Computed values

Task: estimate the PET-MAD-S 1.6 (machine-learned potential) result for Hf4PtZn in P4/mmm.
Answer: volume 19.4 Å³/atom

Task: estimate the LDA result for Cu$_2$SnBr$_6$ in R$\bar{3}$.
Answer: volume 25.5 Å³/atom

Task: estimate the HSE06 result for PbGeSi$_4$ in P3m1.
Answer: volume 23.3 Å³/atom

Task: estimate the LDA result for Zr$_4$PdAg in Cmmm.
Answer: volume 19.5 Å³/atom

Q: What does SevenNet-0 (machine-learned potential) give for Ba$_2$MgH$_6$ in P$\bar{3}$m1?
A: The volume is 14.4 Å³/atom.

Task: estimate the BLYP result for YScPtPd in F$\bar{4}$3m.
Answer: volume 20.5 Å³/atom

Q: What does rev-vdW-DF2 give for SrPt$_3$In$_2$ in P6/mmm?
A: The volume is 21.3 Å³/atom.

Q: What does SevenNet-0 (machine-learned potential) give for MgSc$_2$GeO$_6$ in R3?
A: The volume is 11.0 Å³/atom.

Q: What does GGA-PBEsol give for BaCu$_2$HfS$_4$ in I222 (+2.4% uniaxial strain along [100])?
A: The volume is 22.8 Å³/atom.

Task: estimate the HSE06 result for KLuS$_2$ in R$\bar{3}$m.
Answer: volume 25.1 Å³/atom
In experiments on KLuS2 (R-3m), the volume is 24.61 Å³/atom (301 K, diffraction).

Q: What does HSE06 give for Na$_2$MnI$_5$Br in I4mm?
A: The volume is 41.4 Å³/atom.

Task: estimate the optPBE-vdW result for ordered Ca$_{0.5}$Sr$_{0.5}$F in C2/m.
Answer: volume 22.9 Å³/atom